{"formula": "YNbO4", "sg": "C2/m", "measured": "YNbO4 (C2/c): optical gap 4.4 eV (at an unstated temperature, from Tauc plots of transmittance, on a single crystal)", "xc": "DFT-r2SCAN", "calculated energy band gap [eV]": 3.8}
{"formula": "MgAg2Al2", "sg": "C2/m", "case": "at 3 GPa", "xc": "DFT-HSE06", "calculated energy band gap [eV]": 0.0}
{"formula": "TaZr3C4", "sg": "Pm-3m", "xc": "DFT-PBEsol", "calculated energy band gap [eV]": 0.0}
{"formula": "Ga3AlP3As", "sg": "Pmm2", "xc": "DD-RSH-CAM", "calculated energy band gap [eV]": 2.1}
{"formula": "Zr3CuPd2Al3", "sg": "P-62m", "xc": "DFT-r2SCAN", "calculated energy band gap [eV]": 0.0}
{"formula": "RbCd4P2As", "sg": "R-3m", "case": "(0001)-plane biaxial strain: +0.5%", "xc": "DFT-HSE06", "calculated energy band gap [eV]": 0.5}
{"formula": "Sr2ZnO3", "sg": "Immm", "xc": "DFT-HSE06", "calculated energy band gap [eV]": 2.4}
{"formula": "TiTaWAl", "sg": "F-43m", "xc": "SCAN+rVV10", "calculated energy band gap [eV]": 0.0}
{"formula": "V2W2CN3", "sg": "Pmm2", "xc": "SOGGA", "calculated energy band gap [eV]": 0.0}
{"formula": "Na2TlGaSe6", "sg": "Cm", "xc": "DFT-HSE06", "calculated energy band gap [eV]": 0.6}
{"formula": "CsRbAu2O4", "sg": "Amm2", "case": "P = 3 GPa", "xc": "DFT-HSE06", "calculated energy band gap [eV]": 3.3}
{"formula": "CsK2BiO4", "sg": "I-42m", "case": "P = 5 GPa", "xc": "DFT-HSE06", "calculated energy band gap [eV]": 3.5}
{"formula": "InAl4P4Sb", "sg": "R3m", "case": "+3% [11-20] uniaxial strain, lateral dimensions fixed", "xc": "DFT-HSE06", "calculated energy band gap [eV]": 0.9}
{"formula": "ordered Mg0.2Zn0.8O", "sg": "I4/mmm", "measured": "Mg0.2Zn0.8O (alloy, wurtzite, P63mc): optical gap 3.75 eV (film, 300 K, nominal composition, Mg fraction 0.1725 by EDX, Tauc plot of absorption)", "xc": "DFT-r2SCAN", "calculated energy band gap [eV]": 2.0}
{"formula": "hexagonal La2O3", "sg": "P-3m1", "case": "[0001]–[11-20] shear strain: +1.2%", "measured": "unstrained La2O3 (P-3m1): band gap 6.0 eV (approximate)", "xc": "DFT-HSE06", "calculated energy band gap [eV]": 5.3}
{"formula": "SeTe2", "sg": "P1", "case": "under biaxial strain of +1% in the (001) plane, other dimensions fixed", "xc": "TM", "calculated energy band gap [eV]": 0.7}